HfTaC2 (P4/mmm, No. 123) by r²SCAN (remark: without LO-TO splitting) => highest optical phonon frequency at Γ 637 cm^-1
tetragonal lanthanum dicarbide, ε_biax = +1.2% in the (001) plane by PBEsol => density of states within about 0.2 eV of the Fermi energy 0.342 states/eV per atom, mean magnitude of the group velocity on the Fermi surface 7.255 10⁵ m/s, Drude ħω_p (rms average over x, y and z) 5.706 eV, bare in-plane plasma frequency ω_p,ab 5.231 eV, ω_p ∥ c 6.553 eV, directionally averaged resistivity–mean free path product 12.32 10⁻¹⁶ Ω m²
ordered ScSb0.25P0.75 (Pm-3m, No. 221) by PBEsol => shear sound speed (polycrystalline) 3.723 km s⁻¹, Debye temperature Θ_D from the average sound velocity 455.1 K
TiVRu2 (Fm-3m, No. 225) by PBE => cell volume per atom 14.1 Å^3/atom
hcp titanium, P = 15 GPa by GFN1-xTB (tight binding) => wavenumber of the lowest-lying optical phonon at the Brillouin zone centre (negative if imaginary) 158.8 cm^-1
CsCl-type AuZn by PBE => K_0 118 GPa; vs measured: bulk modulus = 138.4 GPa (single crystal, from measured elastic constants)
Al2PAs (I-42d) by LDA => cell volume per atom 21.2 Å^3/atom
rock-salt LiCl (Fm-3m), at 2.5 GPa by PBE => Voigt–Reuss–Hill shear modulus 26.02 GPa, polycrystalline Young's modulus (Hill) 64.75 GPa, elastic constant C11 73.57 GPa, elastic constant C12 26.52 GPa, elastic constant C44 27.83 GPa; vs measured: LiCl (Fm-3m) at ambient pressure: shear modulus = 19.3 GPa, C11 = 49.27 GPa (single crystal, 300 K), C12 = 23.1 GPa (single crystal, 295 K), C44 = 24.6 GPa (single crystal, 300 K); LiCl (NaCl structure, Fm-3m) at ambient pressure: Young's modulus = 47.97 GPa (polycrystal, 298 K, Voigt-Reuss-Hill average of single-crystal constants, from single-crystal elastic constants)
cubic strontium fluoride, P = 5 GPa by PBEsol (remark: doubtful) => directionally averaged hole effective mass (harmonic mean) 2.051 m₀
smithsonite (zinc carbonate) (R-3c, No. 167) by PBEsol => wavenumber of the lowest-lying optical phonon at the Brillouin zone centre (negative if imaginary) 149.9 cm^-1, average lattice thermal conductivity at 300 K 5.280 W/mK, basal-plane (⊥ c) lattice thermal conductivity at T = 300 K 5.248 W/mK, lattice thermal conductivity κ_L along c at 300 K 5.346 W/mK, mean κ_lat of the monoisotopic crystal at T = 300 K 5.359 W/mK; vs measured: thermal conductivity = 3.47 W/(m K) (polycrystal, 308 K, Birch-type apparatus on machined disks), thermal conductivity = 3.43 W/(m K) (polycrystal, 97% dense, 308 K, steady state), thermal conductivity = 2.56 W/(m K) (smithsonite, 298 K)
fcc gold, ε_biax = -1% in the (001) plane by LDA => density of states within about 0.2 eV of the Fermi energy 0.285 states/eV per atom, mean magnitude of the group velocity on the Fermi surface 13.34 10⁵ m/s, Drude ħω_p (rms average over x, y and z) 8.916 eV, bare in-plane plasma frequency ω_p,ab 8.904 eV, ω_p ∥ c 8.941 eV, directionally averaged resistivity–mean free path product 8.361 10⁻¹⁶ Ω m²; vs measured: unstrained Au (Fm-3m): plasma energy = 8.9 eV (Drude fit with constant interband permittivity), plasma energy = 8.6 eV (Drude fit to optical data), plasma energy = 9 eV (Drude, interband term separate)
α-tin (Fd-3m, No. 227), ε_biax = -0.5% in the (001) plane by PET-OMAD-S (machine-learned potential) => cell volume per atom 34.6 Å^3/atom; vs measured: unstrained Sn (Fd-3m): volume = 34.19 Å³/atom (diffraction)